DFT results

| Compound | Space group | System | Method | Remark | Resistivity ρ at 300 K [uOhm cm] | experiment |
|---|---|---|---|---|---|---|
| Na | Im-3m | +1% biaxial strain in the (110) plane | GGA-PBEsol | - | 3.7 | unstrained Na (Im-3m): resistivity 4.29 μΩ cm |
| Pt2Si | I4/mmm | external pressure of 4 GPa | GGA-PBEsol | - | 4.0 | Pt2Si (I4/mmm): resistivity 35.2 μΩ cm (film, 295 K, four-point probe) |
| rock-salt HfC | - | - | GGA-PBEsol | - | 13.4 | resistivity 37 μΩ cm (295 K, handbook value) |
| NbMo | Pm-3m | - | GGA-PBEsol | doubtful | 4.1 | - |
| Lu | P63/mmc | - | r²SCAN | - | 51.4 | resistivity 58.2 μΩ cm (hcp, 298 K) |
| NbZr3N4 | P-6m2 | - | GGA-PBEsol | - | 29.6 | - |
| AlB2-type TaB2 | - | external pressure of 2 GPa | GGA-PBEsol | - | 9.1 | TaB2 (P6/mmm) at ambient pressure: resistivity 32.5 μΩ cm (300 K) |
| NbCo2Al | P4/mmm | - | GGA-PBEsol | - | 17.8 | - |
| NbSiAs | P4/nmm | ε_biax = -1.2% in the (001) plane | GGA-PBEsol | doubtful: the k-mesh, or the interpolation on it, may be too coarse | 33.7 | unstrained NbSiAs (P4/nmm): resistivity 410 μΩ cm (300 K) |
| Ti2Ag | I4/mmm | - | GGA-PBEsol | - | 26.1 | - |
| B2 TiRu | Pm-3m | - | GGA-PBEsol | - | 5.2 | - |
| TaMo | P4/nmm | - | r²SCAN | - | 6.1 | - |
| hexagonal PdTe | - | - | r²SCAN | - | 27.2 | resistivity 61.7 μΩ cm (NiAs-type hexagonal, single crystal, 300 K, four-probe resistivity) |
| Ti2CGe MAX phase | - | ε_biax = +2% in the (0001) plane | GGA-PBEsol | - | 17.9 | unstrained Ti2CGe (211 MAX phase, P63/mmc): resistivity 30 μΩ cm (300 K) |
| Ag | Fm-3m | - | GGA-PBEsol | - | 1.6 | resistivity 1.63 μΩ cm (fcc) |
| B2 SrCd | - | - | GGA-PBEsol | - | 20.2 | - |
| rutile RhO2 | - | - | GGA-PBEsol | - | 10.2 | RhO2 (P42/mnm): resistivity 80 μΩ cm (film, 295 K) |
| B2 ScRu | Pm-3m | +0.5% biaxial strain in the (001) plane | GGA-PBEsol | doubtful: the k-mesh, or the interpolation on it, may be too coarse | 8.1 | - |
| hexagonal close-packed Zn | - | ε_biax = +1.2% in the (0001) plane | r²SCAN | - | 6.2 | unstrained Zn (P63/mmc): resistivity 5.9 μΩ cm (298 K) |
| HfTaSi | Ima2 | - | GGA-PBEsol | - | 28.0 | - |
| sudburyite (PdSb) | P63/mmc | +3% biaxial strain in the (0001) plane | GGA-PBEsol | - | 16.9 | - |
| HfNbC2 | P4/mmm | 1 + 1 superlattice | GGA-PBEsol | - | 18.5 | - |
| AlB2-type VB2 | P6/mmm | +1.5% uniaxial strain along [11-20], other dimensions held | GGA-PBEsol | - | 8.0 | unstrained VB2 (P6/mmm): resistivity 13 μΩ cm |
| Os | P63/mmc | external pressure of 6 GPa | GGA-PBEsol | - | 6.4 | Os (hcp, P63/mmc) at ambient pressure: resistivity 9.5 μΩ cm (273 K) |